Computed values

Calculations on Sr2Mg4Bi3Sb (space group #38) with Hartree-Fock yield a V/N of 33.6 Å³ per atom.
Calculations on TiO2 (space group #33) (-1% axial strain in the [010] direction) with LDA+U yield a V/N of 24.4 Å³ per atom. Measurements on unstrained TiO2 (P42/mnm) find a volume of 10.41 Å³/atom (diffraction).
With PET-OMat-S (machine-learned potential), we obtain for Ta4V2N3 (space group #12) a V/N of 12.6 Å³ per atom.
With LDA, we obtain for W2GaP (space group #99) a V/N of 14.2 Å³ per atom.
With r2SCAN, we obtain for Ti2NbZn (space group #225) a V/N of 16.2 Å³ per atom.
With HISS+SOC, we obtain for TaNbC (space group #69) a V/N of 12.7 Å³ per atom.
Calculations on Pd2ZnAl (space group #225) with r2SCAN yield a V/N of 14.0 Å³ per atom.
With PBEsol+U, we obtain for anti-CdI2-type Ti2O (+2% axial strain in the [1-100] direction) a V/N of 12.6 Å³ per atom.
With PBEsol, we obtain for Y4GeO8 (space group C2/m) a V/N of 13.8 Å³ per atom.
Calculations on V2In (space group #139) (under biaxial strain of -3% in the (001) plane) with LDA yield a V/N of 14.6 Å³ per atom.
With r2SCAN, we obtain for CaLa2Ga3 (space group #123) (-2.4% axial strain in the [001] direction) a V/N of 25.9 Å³ per atom.
Calculations on RbKAgP (space group #11) with PET-MAD-S 1.6 (machine-learned potential) yield a V/N of 29.6 Å³ per atom.
With PBEsol, we obtain for In3BN2P2 (space group #115) a V/N of 16.6 Å³ per atom.
Calculations on GaAl4N2As3 (space group #160) with HSE06 yield a V/N of 17.5 Å³ per atom.
With r2SCAN+rVV10, we obtain for PtAu (space group #166) a V/N of 16.1 Å³ per atom.
Calculations on alpha-PbBiVO5 with r2SCAN yield a V/N of 16.0 Å³ per atom.